Simulation summary

HSE06@PBE gives monoclinic ordered Ge0.25Si0.75O2 [C2, #5] (-0.8% uniaxial strain along [100]) a theoretical smallest direct gap of 6.557 eV. When unstrained Na6Sn2S7 (C2/c) is measured, the volume is 24.72 Å³/atom (diffraction). PET-OMAD-S (machine-learned potential) predicts that monoclinic Na6Sn2S7 [C2/c, #15] (-0.75% biaxial strain in the (100) plane) has a volume of 24.3 Å³/atom. MACE-MPA-0 (machine-learned potential) gives CuPt-ordered GaP0.5As0.5 [R3m, #160] (+3% uniaxial strain along [0001]) a lowest optical phonon at the zone centre (negative if imaginary) of 75.83 cm⁻¹. GGA-PBEsol gives monoclinic SnSi5Ge6 [Cm, #8] (-0.5% uniaxial strain along [010]) (remark: doubtful: the gap is so narrow that the bands may be inverted) a hole mass (harmonic mean over directions) of 0.121 m_e. GGA-PBEsol predicts that SrSn3 [Pm-3m] has an energy of formation of -0.47 eV/atom. GGA-PBEsol predicts that tetragonal BaCo2As2 [I4/mmm, #139] (+4.5% biaxial strain in the (001) plane) has a net moment of 0.22 μB/atom. GGA-PBEsol predicts that trigonal GeSi2 [P3m1, #156] (on the lattice of SnSi2) has a bulk modulus of 36 GPa. GGA-PBEsol predicts that a two-dimensional crystal of ordered W0.5Mo0.5S2 (+2% biaxial strain in its plane) has an electron affinity of 4.36 eV. SevenNet-l3i5+D3(BJ) (machine-learned potential) gives Ge2CO2 [I-4m2] (+1% biaxial strain in the (001) plane) (remark: doubtful: it relaxed to a cell whose proportions differ from the given one's by over 8%) a volume of 13.5 Å³/atom. AM05 gives CoMgCr4O8 [F-43m] (remark: not the ground state) a net moment of 1.06 μB/atom. RPBE predicts that tetragonal Ti3VO8 [P-4m2, #115] (at 5 GPa) has a volume of 11.4 Å³/atom. PET-OMat-S (machine-learned potential) gives NaLiAg2Te2 [P-3m1] an elastic constant C11 of 55.33 GPa, an elastic constant C12 of 38.55 GPa, an elastic constant C13 of 11.88 GPa, an elastic constant C33 of 34.12 GPa and an elastic constant C44 of 1.42 GPa. r2SCAN meta-GGA predicts that Na2Be2O3 [P21/c] has a lowest optical phonon at the zone centre (negative if imaginary) of 97.92 cm⁻¹. PW91 predicts that monoclinic ordered CuIn0.5Ga0.5O2 [P2/m, #10] has a volume of 12.9 Å³/atom. rev-vdW-DF2 predicts that trigonal NbMo3S7Se [P3m1, #156] (remark: doubtful: it includes the strain energy of another functional's geometry) has an energy of formation of -1.01 eV/atom. Measurements on unstrained BiTeCl (polar hexagonal layered, P63mc) find a band gap of 0.7 eV (optical spectroscopy). revPBE+D3(BJ) predicts that hexagonal bismuth tellurochloride (BiTeCl) [P63mc, #186] (-1% biaxial strain in the (0001) plane) has a theoretical band gap of 1.27 eV.